Simulation summary

Q: What does HISS+SOC give for In6AlAs6Sb in R3m (remark: doubtful: the gap is so narrow that the bands may be crossed or inverted)?
A: The computed minimum direct band gap is 0.045 eV.

Q: What does LAK give for ordered AlP0.25As0.75 in Amm2?
A: The computed minimum direct band gap is 2.159 eV.

Q: What does HISS give for kesterite-type Cu2GeTe4Zn?
A: The computed minimum direct band gap is 1.267 eV.

Task: estimate the B1WC result for AlIn2P2Sb in P3m1 (on the lattice of In2AlP2As).
Answer: computed minimum direct band gap 1.375 eV

Task: estimate the HISS result for Br2H3ISe3Th3 in Cm.
Answer: computed minimum direct band gap 4.199 eV

Task: estimate the PBEsol result for Cs6AgAuO2 in P-6m2.
Answer: computed minimum direct band gap 1.544 eV

Q: What does HISS give for Ga2Se4Zn in P-42m?
A: The computed minimum direct band gap is 2.645 eV.
In experiments on Ga2Se4Zn (defective stannite, I-42m), the band gap is 2.44 eV (single crystal, 0 K, temperature-dependent optical absorption).

Q: What does MN12-SX give for O2Si in I-4?
A: The computed minimum direct band gap is 7.176 eV.
In experiments on O2Si (P42/mnm), the optical gap is 8.75 eV (single crystal, 290 K, optical absorption threshold).

Q: What does r²SCAN+rVV10 give for HfO3Zn in R-3?
A: The computed minimum direct band gap is 4.865 eV.

Q: What does HSE06 give for CdPb4Se4Te in I4/m?
A: The computed minimum direct band gap is 1.351 eV.

Q: What does optPBE-vdW give for BaBrSe in Immm (on the lattice of BaSBr)?
A: The computed minimum direct band gap is 1.587 eV.

Q: What does DD-r²SCANH give for ordered K0.5Na1.5PtH2 in P-4m2?
A: The computed minimum direct band gap is 2.925 eV.